{"formula": "trizinc dinitride", "sg": "C2/m, #12", "xc": "DFT-HSE06", "remark": "doubtful", "computed smallest direct gap [eV]": 0.705, "observed": "Zn3N2 (cubic, Ia-3): band gap = 1.23 eV (film)"}
{"formula": "AlAs4In3", "sg": "R3m, #160", "case": "[11-20] axis strained uniaxially by +2.4%", "xc": "SOGGA", "remark": "doubtful: the gap is so narrow that the bands may be crossed or inverted", "computed smallest direct gap [eV]": 0.064}
{"formula": "monoclinic hafnium(IV) oxide", "sg": "P21/c, #14", "xc": "evGW0@PBEsol", "computed smallest direct gap [eV]": 6.080, "observed": "smallest direct gap = 5.61 eV (monoclinic, powder, 300 K, diffuse reflectance)"}
{"formula": "calcium silicon nitride", "sg": "Cmce, #64", "xc": "r²SCAN0", "computed smallest direct gap [eV]": 4.402, "observed": "CaSiN2 (orthorhombic, Pbca): optical gap = 4.16 eV (powder, diffuse reflection spectrum)"}